* LuRbF4 [Cmcm, no. 63]: DFT-HSE06 theoretical band gap 8.25 eV
* InRbSiO4 [Pna2_1, no. 33]: DFT-HSE06 theoretical band gap 4.74 eV
* SnThTl2Te4 [C2/m, no. 12]: DFT-HSE06 theoretical band gap 1.24 eV
* RbAu [Pm-3m]: r2SCAN+rVV10 theoretical band gap 0.34 eV
* Mg2OsH6 [Fm-3m]: DFT-HSE06 theoretical band gap 4.70 eV
* cinnabar-type HgO [P3121]: rev-vdW-DF2 theoretical band gap 1.35 eV; vs experimental value: HgO (Pnma): band gap 1.9 eV (powder)
* YNaBr4 [P2/c, no. 13]: DFT-r2SCAN theoretical band gap 4.35 eV
* ZnSnS3 [R3m]: DFT-HSE06 theoretical band gap 0.59 eV
* Hf3Ta2Ga3H [P63/mcm]: DFT-r2SCAN theoretical band gap 0.00 eV
* ZnNiC4N4 [P4_2/mmc, no. 131]: DFT-HSE06 theoretical band gap 5.41 eV
* Be2K2TeS4 [C2/m, no. 12]: DFT-r2SCAN theoretical band gap 1.93 eV
* AuRbO2 [Cmcm, no. 63]: r2SCANh theoretical band gap 2.92 eV
* LiAgGa2 [Fm-3m]: DFT-r2SCAN theoretical band gap 0.00 eV
* BeLiP [P6_3mc, no. 186]: GW (G0W0@r2SCAN) theoretical band gap 2.47 eV
* SeO2 [P212121]: DFT-HSE06 theoretical band gap 4.81 eV
* BaLiBr3 [Ama2, no. 40]: DFT-r2SCAN theoretical band gap 4.63 eV
* Na2As2SeS3 [P1, no. 1]: DFT-HSE06 theoretical band gap 2.00 eV
* PbCaNa2O4 [P2/m, no. 10]: DFT-PBEsol theoretical band gap 1.10 eV
* CsGe2I5 [Cmm2, no. 35]: DFT-HSE06 theoretical band gap 1.37 eV
* Bi2SrLiBr [P4/nmm, no. 129]: r2SCAN+rVV10 theoretical band gap 0.00 eV
* double perovskite WCa3O6: DFT-HSE06 theoretical band gap 4.76 eV; vs experimental value: band gap 3.6 eV (powder, diffuse reflectance)
* MgGa2As2S4 [P-3m1]: DFT-HSE06 theoretical band gap 1.72 eV
* Al2DyLaO6 [R32, no. 155]: DFT-r2SCAN (remark: 4f levels left out) theoretical band gap 5.16 eV
* wurtzite GaAs [P63mc]: r2SCAN+rVV10 theoretical band gap 1.03 eV; vs experimental value: GaAs (phase not stated): band gap 1.42 eV (298 K, direct, intrinsic)
* ZrHfO4 [P-4m2, no. 115]: DFT-HSE06 theoretical band gap 5.96 eV
* Th2PON [P3m1, no. 156]: DFT-HSE06 theoretical band gap 1.98 eV
* BeAg2Te2 [P-4m2, no. 115]: DFT-HSE06 theoretical band gap 0.85 eV
* Sn4Ga2Sr [Pm, no. 6]: DFT-HSE06 theoretical band gap 0.00 eV
* HoTlS2 [R-3m, no. 166]: DFT-HSE06 (remark: 4f levels left out) theoretical band gap 1.89 eV
* Na2LiCu3Se3 [Imm2]: DFT-HSE06 theoretical band gap 1.15 eV
* PaBaO2N [P4/mbm, no. 127]: DFT-HSE06 theoretical band gap 3.35 eV
* Ga4SnTeSe3 [Pnma]: DFT-HSE06 theoretical band gap 1.99 eV